Computed values

crystal & space group & system & theory & mean atomic volume [A^3/atom] & experimental value \\
\hline
Sc3Al2N5 & R-3m & - & DFT-PBEsol & 10.0 & - \\
Pb6Sn2Se7Te & Pm & - & DFT (LDA) & 27.3 & - \\
ZrSi5C3Ge3 & P3m1 & - & DFT-PBE & 16.7 & - \\
CaSrTi2O6 & Amm2 & - & r²SCAN+D3(BJ)-ATM & 11.7 & - \\
InGaAl2P3As & Pmm2 & - & DFT-PBE & 22.8 & - \\
SiS2 & P21/c & - & PET-OMat-S+D3(BJ) (machine-learned potential) & 22.3 & SiS2 (I-42d): volume = 21.34 Å³/atom (diffraction) \\
GaAl3N4 & P-43m & -2% biaxial strain in the (001) plane & PET-OMAD-S (machine-learned potential) & 10.5 & - \\
SnGe3O8 & Immm & +2.4% uniaxial strain along [010] & PET-OMAD-S (machine-learned potential) & 10.3 & - \\
RuNiSi4 & R-3m & - & DFT-PBE & 14.3 & - \\
Au2Ga2SbBi3 & Pm & - & DFT-PBEsol & 24.8 & - \\
HfSi3O8 & Fmm2 & - & PET-OMat-S (machine-learned potential) & 20.7 & - \\
LiSb2 & Cmcm & +0.75% biaxial strain in the (100) plane & PET-OMat-S (machine-learned potential) & 24.9 & - \\
NaBaCeAsO6 & F-43m & -4.5% biaxial strain in the (001) plane & PET-OMat-S (machine-learned potential) & 13.1 & - \\
In3Sc2N5 & R-3m & - & DFT-PBE & 12.4 & - \\
In4GaP5 & Imm2 & - & PET-OMAD-S (machine-learned potential) & 24.3 & - \\
La2CoNi & R3m & at 4 GPa & rev-vdW-DF2 & 23.1 & - \\